Computed values

According to r²SCAN+rVV10, 4H-gallium selenide has a K_0 of 32 GPa. In the lab, GaSe (P-6m2) shows a bulk modulus of 35.5 GPa (synchrotron X-ray diffraction in a diamond anvil cell).
At the r²SCAN level, Ti4AgCdC2 (P-6m2) shows a K_0 of 128 GPa.
According to r²SCAN, ZnBe3Se4 (P-43m) has a K_0 of 76 GPa.
According to r²SCAN, YS2 (yttrium disulfide) (C2/m) has a K_0 of 76 GPa.
At the r²SCAN level, MnFe4Ga (P-3m1) shows a K_0 of 122 GPa.
At the r²SCAN level, ScTaB4 (Immm) shows a K_0 of 260 GPa.
According to r²SCAN, SmPdZn (P-62m) has a K_0 of 92 GPa.
At the r²SCAN level, Sc2Mn3Fe (Cmcm) shows a K_0 of 76 GPa.
According to r²SCAN, Ag2Al2SeS3 (C2) has a K_0 of 67 GPa.
According to r²SCAN+rVV10, Cu2ZnGeTe2S2 (P2_12_12) has a K_0 of 67 GPa.
At the r²SCAN level, AgZn2AlTe4 (I-42m) shows a K_0 of 49 GPa.
At the r²SCAN+rVV10 level, AsTe3 (R-3m) shows a K_0 of 62 GPa.
According to r²SCAN, Zr2Ir3In2 (R-3m) has a K_0 of 162 GPa.
According to r²SCAN, MgGa2SiN4 (Pmn21) has a K_0 of 193 GPa.
At the r²SCAN level, 1:2 ordered perovskite barium magnesium niobate shows a K_0 of 142 GPa.
According to r²SCAN, CaGe2O5 (P-1) has a K_0 of 135 GPa.
At the r²SCAN level, Zn2GeSiP4 (I-4) shows a K_0 of 89 GPa.
At the r²SCAN+U level, Mn3Cr2Si3O12 (Ia-3d) shows a K_0 of 169 GPa.
At the r²SCAN level, HfMn6Ga2Sn4 (P6/mmm) shows a K_0 of 82 GPa.
At the GGA-PBEsol level, ZrSnO4 (P2/c) shows a K_0 of 169 GPa.
According to r²SCAN+rVV10, TiZnAl2 (P4/mmm) has a K_0 of 119 GPa.
According to r²SCAN+U, CuMgV2O7 (Cc) has a K_0 of 76 GPa.
According to GGA-PBEsol, La2PtCu3 (Imm2) has a K_0 of 87 GPa.
At the r²SCAN level, ScPd2Al3 (P6/mmm) shows a K_0 of 128 GPa.
According to r²SCAN, tetragonal barium tungstate has a K_0 of 63 GPa. In the lab, BaWO4 (I41/a) shows a bulk modulus of 57 GPa.
According to r²SCAN, Tl2TeS3 (Pnma) has a K_0 of 17 GPa.
At the r²SCAN+U+rVV10 level, Li2MoBr6 (R-3) shows a K_0 of 18 GPa.
According to r²SCAN+rVV10, five-layer Aurivillius Sr2Bi4Ti5O18 (Aea2) has a K_0 of 104 GPa.
According to r²SCAN, SrTeO3 (strontium tellurite) (R-3) has a K_0 of 40 GPa.
At the r²SCAN+rVV10 level, BeSiAsP (Cc) shows a K_0 of 93 GPa.
At the r²SCAN level, ScPb (I4_1/amd) shows a K_0 of 69 GPa.
According to r²SCAN, Mn3Rh13 (Amm2) has a K_0 of 231 GPa.